First-principles data

At the BEEF-vdW level, Ti4Ru4C3N in I4mm shows a mean atomic volume of 12 A^3/atom.

At the PBEsol+D3 level, tetragonal SrK2SiO4 in I-42m, no. 121 shows a mean atomic volume of 16 A^3/atom.

At the DFT-PBEsol level, tetragonal PdRhTi4 in P4/mmm, no. 123 shows a mean atomic volume of 15 A^3/atom.

At the PET-OMAD-S (machine-learned potential) level, Cs2Sb2SSe3 in P1 shows a Hill-averaged shear modulus G_H of 6.01 GPa, a VRH Young's modulus of 15.53 GPa, a frequency of the highest optical mode at Γ in the computed cell of 316.5 1/cm, a Poisson's ratio (Voigt–Reuss–Hill average) of 0.293, a longitudinal sound speed in the polycrystalline material of 2.215 km/s and a v_t (polycrystal) of 1.198 km/s.

According to DFT-r2SCAN, monoclinic TiZrO4 in C2, no. 5 ((001) biaxial strain, ε = +1.5%) (remark: doubtful: two programs disagree under PBEsol) has an average κ_L at 300 K of 5.572 W m-1 K-1 and a mean phonon thermal conductivity κ_ph at 300 K, excluding phonon-isotope scattering of 5.595 W m-1 K-1.

At the optB88-vdW level, HfZn3 in Pm-3m shows a bulk modulus B of 103 GPa.

At the TM level, orthorhombic Al3PtNb2 in Cmmm, no. 65 shows a mean atomic volume of 16 A^3/atom.

According to DFT-PBEsol, cubic Cs2SiF6 in Fm-3m, no. 225 has a mean atomic volume of 19 A^3/atom. Experiment gives it a volume of 19.52 Å³/atom (diffraction).

At the DFT-PBEsol level, HgF2 in Pnma (remark: without LO-TO splitting) shows a highest phonon wavenumber at q = 0 (without LO–TO splitting) of 367 1/cm.

According to HSEsol, trigonal Co2LaMgP2 in P-3m1, no. 164 has a calculated bandgap energy of 0.0 eV.

At the DFT-r2SCAN level, tetragonal Ni4W in I4/m, no. 87 shows a mean atomic volume of 11 A^3/atom. Measurements on Ni4W (I4/m) find a volume of 11.67 Å³/atom (diffraction).

According to DFT-HSE06, orthorhombic Ge2SiN4 in Imma, no. 74 ((001) biaxial strain, ε = -0.75%) has a calculated E_g (direct) of 3.744 eV.

According to optB86b-vdW, orthorhombic Cd4SSe3 in Pmmm, no. 47 has an electronic DOS in a window of about ±0.2 eV centered on the Fermi energy of 0.265 states/eV per atom.

According to DFT-PBEsol, Na2LiTlI4 in Cmmm has a v_t (polycrystal) of 1.351 km/s and a Debye temperature from elastic constants of 140.0 K.

According to SCAN, monoclinic Re3S4SeTe in Cm, no. 8 has an electronic DOS in a window of about ±0.4 eV centered on the Fermi energy of 0.373 states/eV per atom.

According to GFN1-xTB (tight binding), Al6P5As in C222 has a bulk modulus B of 70 GPa.